Calculated properties

DFT (PBEsol) predicts that Li$_{2}$Ca$_{4}$AgCd in R$\bar{3}$m, no. 166 has a mean density of states in a window of roughly ±0.2 eV centred on E$_{F}$ of 0.918 states/eV per atom.

DFT (PBE) gives WTa2 in Fmmm a mean density of states in a window of roughly ±0.2 eV centred on E$_{F}$ of 0.921 states/eV per atom and an average v$_{F}$ of 5.609 10⁵ m/s.

DFT (r2SCAN) gives MnP-type nickel monosilicide a mean density of states in a window of roughly ±0.2 eV centred on E$_{F}$ of 0.270 states/eV per atom.

DFT (PBE) gives ScBN$_{2}$ in P4/mmm, no. 123 a mean density of states in a window of roughly ±0.2 eV centred on E$_{F}$ of 0.174 states/eV per atom, an average v$_{F}$ of 4.595 10⁵ m/s, a Hill shear modulus of 122.8 GPa, an aggregate Young's modulus Y (VRH) of 306.0 GPa, a c$_{11}$ of 430.1 GPa and a c$_{12}$ of 41.94 GPa.

DFT (r2SCAN) gives LiIn$_{2}$Sn in Fm$\bar{3}$m, no. 225 a mean density of states in a window of roughly ±0.2 eV centred on E$_{F}$ of 0.620 states/eV per atom.

DFT (PBEsol) gives Ta2WMo2 in Fmmm a mean density of states in a window of roughly ±0.2 eV centred on E$_{F}$ of 0.550 states/eV per atom.

DFT-LDA gives Ca2Cd3As3 in P4mm (remark: doubtful) a mean density of states in a window of roughly ±0.2 eV centred on E$_{F}$ of 0.361 states/eV per atom.

MS2 gives gamma-titanium monohydride in P4$_{2}$/mmc, no. 131 (under 5 GPa) a mean density of states in a window of roughly ±0.2 eV centred on E$_{F}$ of 0.476 states/eV per atom and an average v$_{F}$ of 2.871 10⁵ m/s.

DFT (PBEsol) gives Sr3Fe2O5 in Immm (+1% biaxial strain in the (001) plane, other dimensions held) a mean density of states in a window of roughly ±0.2 eV centred on E$_{F}$ of 0.510 states/eV per atom, a near-E$_{F}$ spin polarization of -71.58 %, a maximum local spin moment of 2.144 Bohr magnetons and a mean in-plane stress (negative in compression) of 2.571 GPa. In experiments on Sr3Fe2O5 (Immm), the ordered moment is 2.76 μB (for Fe, at 1.4 K, by neutron diffraction, on a powder).

DFT (r2SCAN) gives CsGaO$_{2}$ in P4/mmm, no. 123 a mean density of states in a window of roughly ±0.2 eV centred on E$_{F}$ of 0.157 states/eV per atom and an average v$_{F}$ of 2.880 10⁵ m/s.

PBEsol+D3(BJ) predicts that GeSiAs$_{2}$Cl$_{2}$ in Pmm2, no. 25 (remark: doubtful) has a mean density of states in a window of roughly ±0.2 eV centred on E$_{F}$ of 0.402 states/eV per atom.

WC gives GaBPAs in P3m1, no. 156 ((0001) in-plane biaxial strain of -2.4%) a mean density of states in a window of roughly ±0.2 eV centred on E$_{F}$ of 0.129 states/eV per atom.

DFT (PBEsol) predicts that NbMo3 in Cmmm (+1% uniaxial strain along [010]) has a mean density of states in a window of roughly ±0.2 eV centred on E$_{F}$ of 0.507 states/eV per atom, an average v$_{F}$ of 7.199 10⁵ m/s, a strain-induced change in total energy of 1.278 meV per atom and a uniaxial stress σ (positive in tension) of 2.657 GPa.

DFT (PBEsol) predicts that Ag$_{3}$Cu$_{3}$Sn$_{2}$ in Pmm2, no. 25 ((001) in-plane biaxial strain of +1%) has a mean density of states in a window of roughly ±0.2 eV centred on E$_{F}$ of 0.266 states/eV per atom and a mean in-plane stress (negative in compression) of 1.011 GPa.

DFT (r2SCAN) gives CoAgSn2 in Pmn21 a mean density of states in a window of roughly ±0.2 eV centred on E$_{F}$ of 0.398 states/eV per atom.

DFT (PBE) gives AlAg in Cmmm a mean density of states in a window of roughly ±0.2 eV centred on E$_{F}$ of 0.277 states/eV per atom and an average v$_{F}$ of 10.66 10⁵ m/s.

DFT (PBE) gives ferric oxide in R$\bar{3}$c, no. 167 (-1% [0001] uniaxial strain) a mean density of states in a window of roughly ±0.2 eV centred on E$_{F}$ of 0.794 states/eV per atom, a near-E$_{F}$ spin polarization of -98.57 %, a maximum local spin moment of 0.944 Bohr magnetons, a strain-induced change in total energy of 0.642 meV per atom and a uniaxial stress σ (positive in tension) of -2.286 GPa. When unstrained Fe2O3 (hematite, R-3c) is measured, the ordered moment is 4.9 μB (for Fe, bulk).

WC+SOC predicts that vanadium in Im$\bar{3}$m, no. 229 has a mean density of states in a window of roughly ±0.2 eV centred on E$_{F}$ of 1.728 states/eV per atom and an average v$_{F}$ of 4.091 10⁵ m/s.

DFT (PBE) predicts that InAlPSb in P3m1, no. 156 ((10$\bar{1}$0) biaxial strain, ε$_{∥}$ = -2.4%, ε$_{⊥}$ = 0) has a mean density of states in a window of roughly ±0.2 eV centred on E$_{F}$ of 0.084 states/eV per atom, a strain-induced change in total energy of 13.15 meV per atom and a mean in-plane stress (negative in compression) of -3.303 GPa.

PBEsol+D3 predicts that Ga$_{4}$N$_{3}$As in Pmm2, no. 25 (+2.25% [010]/[100] shear strain) has a mean density of states in a window of roughly ±0.2 eV centred on E$_{F}$ of 0.087 states/eV per atom.

DFT (r2SCAN) predicts that CaCu5-type SrCu$_{5}$ in P6/mmm, no. 191 ((0001) in-plane biaxial strain of +1.5%) has a mean density of states in a window of roughly ±0.2 eV centred on E$_{F}$ of 0.432 states/eV per atom, a strain-induced change in total energy of 2.974 meV per atom and a mean in-plane stress (negative in compression) of 1.986 GPa.

DFT (PBE) gives ZrSi$_{3}$C$_{2}$Ge$_{2}$ in P3m1, no. 156 (under 5 GPa) a mean density of states in a window of roughly ±0.2 eV centred on E$_{F}$ of 0.317 states/eV per atom.

r2SCAN+rVV10 gives Pt$_{3}$IrAl$_{4}$ in R3, no. 146 (+1% [0001] uniaxial strain) a mean density of states in a window of roughly ±0.2 eV centred on E$_{F}$ of 0.439 states/eV per atom, a strain-induced change in total energy of 0.903 meV per atom and a uniaxial stress σ (positive in tension) of 2.011 GPa.

DFT-LDA gives hexagonal niobium diboride (+1% [0001] uniaxial strain) a mean density of states in a window of roughly ±0.2 eV centred on E$_{F}$ of 0.342 states/eV per atom and an average v$_{F}$ of 8.264 10⁵ m/s.

DFT-LDA gives Ti$_{2}$PBr in P$\bar{6}$m2, no. 187 ((0001) biaxial strain, ε$_{∥}$ = +2%, ε$_{⊥}$ = 0) a mean density of states in a window of roughly ±0.2 eV centred on E$_{F}$ of 0.817 states/eV per atom and an average v$_{F}$ of 1.928 10⁵ m/s.

DFT (PBEsol) gives NbWAs2P2 in Cm (+3% uniaxial strain along [001]) a mean density of states in a window of roughly ±0.2 eV centred on E$_{F}$ of 0.406 states/eV per atom, a strain-induced change in total energy of 9.734 meV per atom and a uniaxial stress σ (positive in tension) of 6.558 GPa.

PBEsol+SOC gives a sheet of tantalum disulfide a mean density of states in a window of roughly ±0.2 eV centred on E$_{F}$ of 0.504 states/eV per atom.

DFT (PBEsol) gives Ta$_{2}$W$_{3}$ in Fmmm, no. 69 ((010) biaxial strain, ε$_{∥}$ = +2.4%, ε$_{⊥}$ = 0) a mean density of states in a window of roughly ±0.2 eV centred on E$_{F}$ of 0.610 states/eV per atom, a strain-induced change in total energy of 33.63 meV per atom and a mean in-plane stress (negative in compression) of 13.08 GPa.

DFT (r2SCAN) predicts that HNiS$_{2}$ in Cmcm, no. 63 (using the HFeS$_{2}$ cell parameters) has a mean density of states in a window of roughly ±0.2 eV centred on E$_{F}$ of 0.371 states/eV per atom.

LDA+SOC gives L12 CuAu$_{3}$ (using the LiAu$_{3}$ cell parameters) (remark: doubtful) a mean density of states in a window of roughly ±0.2 eV centred on E$_{F}$ of 0.280 states/eV per atom and an average v$_{F}$ of 8.450 10⁵ m/s.

DFT-LDA predicts that ordered Hf$_{0.5}$Ti$_{0.5}$S$_{2}$ in I$\bar{4}$m2, no. 119 (under 5 GPa) (remark: doubtful) has a mean density of states in a window of roughly ±0.2 eV centred on E$_{F}$ of 0.165 states/eV per atom.

DFT (PBE) gives TaV$_{2}$N$_{3}$ in P$\bar{6}$m2, no. 187 (remark: doubtful) a mean density of states in a window of roughly ±0.2 eV centred on E$_{F}$ of 0.129 states/eV per atom.